| Crystal | Symmetry | Case | Functional | Remark | Calculated bandgap energy [eV] | measured |
|---|---|---|---|---|---|---|
| YSc2Cu3O6 | C2/m | - | evGW@r2SCAN | - | 4.24 | - |
| ordered PtS0.5Se0.5 | P-4m2 | under uniaxial strain of -3% in the [110] direction, other dimensions fixed | LDA | - | 0.25 | - |
| HfAuIn | F-43m | - | HSE06 | - | 0.61 | - |
| CaZn2Al2Se6 | P1 | - | HSE06 | - | 2.84 | - |
| KSnAs | P3m1 | - | PBEsol | - | 0.42 | KSnAs (P63mc): optical gap 0.65 eV (from a Tauc plot for an indirect gap, at an unstated temperature, by diffuse reflectance) |
| GaTaO4 | F-43m | - | WC | - | 5.22 | GaTaO4 (P2/c): band gap 4.61 eV (powder, diffuse reflectance) |
| Te4AsP3I4 | P3m1 | - | rVV10 | - | 0.75 | - |
| KZrPO5 | C2/c | - | DD-RSH-CAM | - | 7.75 | - |
| GaAlN2 | R-3m | at 3 GPa | HSE06 | - | 3.85 | - |
| HfTiN2S | I4mm | -0.5% (001) biaxial strain | PBEsol | - | 0.62 | - |
| Ba3SSe2 | P-3m1 | - | HSE06 | - | 2.87 | - |
| CuMnAs | P4/nmm | (001) plane strained biaxially by -3%, remaining dimensions unchanged | HSE06 | not the ground state; doubtful: it relaxed to a cell whose proportions differ from the given one's by over 8% | 0.00 | - |
| SnWSe2Te2 | P3m1 | - | HSE06 | - | 0.00 | - |
| fluorite-type PtAl2 | Fm-3m | +3.38% shear strain between [001] and [110] | PBEsol | - | 0.00 | unstrained PtAl2 (Fm-3m): band gap 0 eV (a metal, no gap) |
| ZrSe2 | R-3m | pressurized to 3 GPa | HSE06+D3(BJ) | - | 0.47 | ZrSe2 (1T, P-3m1) at ambient pressure: band gap 1.1 eV |
| Cs3KAu2AsP | Pm | - | r2SCAN+SOC | - | 0.97 | - |